compound; symmetry; case; functional; remark; electron effective mass [m0]; measured
kappa-gallium(III) oxide; -; -; PBEsol; -; 0.23; Ga2O3 (beta, monoclinic, C2/m): electron mass = 0.28 m_e
CuBF4; Cmcm; on the lattice of NaBF4; RPBE; -; 0.68; -
ordered Ge₀.₅Si₀.₅O₂; #14; ε_[010] = -0.5%, uniaxial; PW91; doubtful: the differences between the cells may be largely numerical noise or rounding; 0.36; -
TaVO₅; #25; -; LDA; -; 2.03; -
Y₃AlIn₂N₆; #157; -; PBEsol; -; 0.16; -
Cd₂SnZnO₄; #6; -; r2SCAN+D3(BJ); doubtful: the gap is so narrow that the bands may be inverted; 0.35; -
spinel nickel germanate; -; under biaxial strain of -0.75% in the (001) plane; PBEsol; doubtful; 0.76; -
potassium peroxide (KO); #189; -; PBEsol; -; 0.84; -
MgCd₂Zn₂Te₅; #44; under biaxial strain of +2% in the (001) plane; rSCAN; -; 0.12; -
ordered Sn₀.₅Si₀.₅O₂; #216; -; RPBE; -; 0.48; -
Ba₂TiSnO₆; #123; ε_[001] = -1.2%, uniaxial; r2SCAN; doubtful; 0.73; -
ordered MoS₀.₂₅Se₁.₇₅; #6; -; rVV10; doubtful; 0.63; -
WMo₂S₄Se₂; #156; ε_[1-100] = +0.75%, uniaxial; rev-vdW-DF2; -; 0.65; -
InAl₅P₆; #156; -; PBE; -; 0.40; -
ZrGe₃O₈; #71; -; PBEsol; -; 0.27; -
Rb₂ScAgBr₆; #225; under biaxial strain of +4.5% in the (111) plane; rSCAN; -; 0.55; -
Pb₃Hf₂SnO₉; #6; -; rSCAN; doubtful; 0.36; -
MgSnO₂; #74; -; PBE+D3(BJ); doubtful; 0.40; -
beta-gallium(II) selenide; -; under biaxial strain of -1.2% in the (0001) plane; PBEsol+D3(BJ); doubtful; 0.11; unstrained GaSe (hexagonal, P63/mmc): electron mass = 1.6 m_e (along c)
TiSn₂SiO₈; #156; at a pressure of 1 GPa; PBEsol; -; 0.75; -
Ti2N2O; Cc; -; PBE; doubtful; 1.49; -
ordered ZnSe₀.₂₅Te₀.₇₅; #6; -; PBEsol; -; 0.10; -
ordered Ga₀.₁₂₅Al₀.₈₇₅N; #156; -; LDA; -; 0.33; -
BaSnNCl; #160; -; PW91; -; 0.36; -
In₂Al₃BN₆; #8; lattice parameters set to Ga₂Al₃BN₆ values; PBEsol; -; 0.33; -
HfSiC₂; #186; under biaxial strain of +0.8% in the (0001) plane; PBE; -; 0.54; -
Cd₆HgTe₇; #160; -; PBE+D3; doubtful: the gap is so narrow that the bands may be inverted; 0.03; -
Bi₂ScAlO₆; #123; -; PBEsol; -; 0.16; -
ordered Zr₀.₂₅Ti₀.₇₅O₂; #71; under biaxial strain of +2% in the (001) plane; PBE; doubtful; 1.02; -
sodium iodide (NaI); #225; -; LDA; -; 0.24; -
ordered W₀.₂₅Mo₀.₇₅Te₂; #25; uniaxial ε_[100] = +2%, ε_⊥ = 0; rev-vdW-DF2; -; 0.53; -
ordered Hf₀.₅Ti₀.₅O₂; #109; at a pressure of 15 GPa; LDA; -; 1.06; -